Cd substituting for Zn in a sheet of ZnPS3 (1 in 6) was studied in hybrid DFT (HSE06), where its ionization potential equals 6.99 eV. Within rMS-RPBEl, monoclinic ZrTi$_{3}$Nb$_{3}$ (No. 11) is found to have a density of states within about 0.4 eV of the Fermi level of 1.424 states/eV per atom. Within DFT-PBEsol, the (11-20) surface of Ti2PtAgAl2 (P-6m2) (8.8 Å film) is found to have a surface energy of 1.79 J/m². orthorhombic RbAuSe (No. 63) was studied in HSEsol, where its calculated widest gap near the Fermi level equals 2.552 eV and its calculated gap between filled and empty levels equals 2.552 eV. orthorhombic ZrPd$_{3}$Ge$_{2}$ (No. 26) was studied in DFT (r2SCAN), where its lattice constant a equals 3.734 Å, its lattice constant b equals 7.806 Å and its lattice constant c equals 6.782 Å. Within DFT (r2SCAN), a sheet of SnGeSb4Te8 (C2/m) (1 layer) (remark: doubtful: it includes the strain energy of another functional's geometry) is found to have a formation energy of -0.12 eV per atom. Within DFT (r2SCAN), orthorhombic Ga$_{3}$N$_{2}$P (No. 36) is found to have a formation energy of -0.47 eV per atom. Within MS0, a 2D slab of rhombohedral SrBi$_{2}$O$_{4}$ (No. 166) (2 layers) is found to have an ionization potential of 4.57 eV. Within DFT (r2SCAN), triclinic Mg$_{2}$HfTiP$_{4}$ (No. 2) is found to have a volume of 17.9 Å³ per atom. Within hybrid DFT (HSE06), the (010) surface plane of monoclinic Ba$_{2}$YS$_{3}$ (No. 12) (18.9 Å film) is found to have a calculated band gap of 0.00 eV. A neutral calcium self-interstitial in orthorhombic Ca$_{2}$Ag (No. 62) (24-atom cell, Ca-rich) was studied in DFT-PBEsol, where its formation energy equals 1.51 eV. Tin incorporated on the phosphorus sublattice in rhombohedral SrIn$_{2}$P$_{2}$ (No. 166) (1 in 14) was studied in DFT (r2SCAN), where its lattice constant a equals 4.176 Å, its lattice constant c equals 26.75 Å, its mean distance from the doped site to its 3 nearest neighbours equals 2.769 Å and its change in volume per atom equals 1.866 %. Within DFT (r2SCAN), a neutral Pb vacancy (site 3 of 4) in Pb8S4Se3Te (P-1) (32-atom cell) is found to have a mean outward shift of the defect site's first shell of neighbours of 0.123 Å and a largest shift of a host atom of 0.203 Å. The (10$\bar{1}$0) surface plane of hexagonal URuGa (No. 189) (17.4 Å film) was studied in BEEF-vdW (remark: doubtful: it includes the strain energy of another functional's geometry), where its surface energy equals 1.57 J/m². orthorhombic NaCu$_{3}$ZrTe$_{2}$S$_{2}$ (No. 35) was studied in WC, where its mean electron effective mass equals 0.37 electron masses. The (100) surface plane of tetragonal Ba$_{2}$Au (No. 140) (3.9 Å film) was studied in DFT (r2SCAN), where its surface energy equals 0.42 J/m². Measurements on BaSrTa2O7 (Immm) find a = 3.994, b = 7.843, c = 20.161 Å (diffraction, on the paper's own axes). Within DFT (r2SCAN), orthorhombic BaSrTa$_{2}$O$_{7}$ (No. 71) is found to have a lattice constant a of 3.993 Å, a lattice constant b of 7.838 Å and a lattice constant c of 20.30 Å. HfZr2Fe7Co2 (C2) was studied in DFT (r2SCAN), where its density equals 8.570 g/cm³, its mean distance to the nearest neighbour equals 2.534 Å, its lattice constant a equals 8.573 Å, its lattice constant b equals 4.919 Å, its lattice constant c equals 8.486 Å and its β of the conventional cell equals 109.6 °. cubic Cr$_{3}$PdN (No. 221) was studied in DFT-PBEsol (remark: not the ground state; doubtful), where its density of states within about 0.4 eV of the Fermi level equals 1.284 states/eV per atom. The (001) surface plane of monoclinic NiCr$_{2}$S$_{4}$ (No. 12) (15.4 Å film) was studied in MACE-MPA-0 (machine-learned potential), where its surface energy equals 1.11 J/m². The (010) surface plane of monoclinic Na$_{2}$CrF$_{4}$ (No. 14) (18.7 Å film) was studied in r2SCAN+rVV10, where its surface energy equals 0.58 J/m². Within PET-OMat-S (machine-learned potential), silicon incorporated on the germanium sublattice (site 2 of 5) in triclinic Sn$_{2}$Ge$_{5}$ (No. 2) (1 in 20) is found to have a substitution energy of 0.15 eV. Within PET-OMAD-S (machine-learned potential), rhombohedral Y$_{4}$RuIr$_{2}$ (No. 166) is found to have a shear modulus (Hill average) of 37.85 GPa, a Young's modulus (Hill average) of 101.1 GPa, an elastic constant C11 of 148.9 GPa, an elastic constant C12 of 72.53 GPa, an elastic constant C13 of 85.55 GPa and an elastic constant C33 of 137.0 GPa. Within optB88-vdW, the (110) surface of SrHfPd2 (P4/mmm) (9.6 Å film) is found to have a work function of 2.30 eV.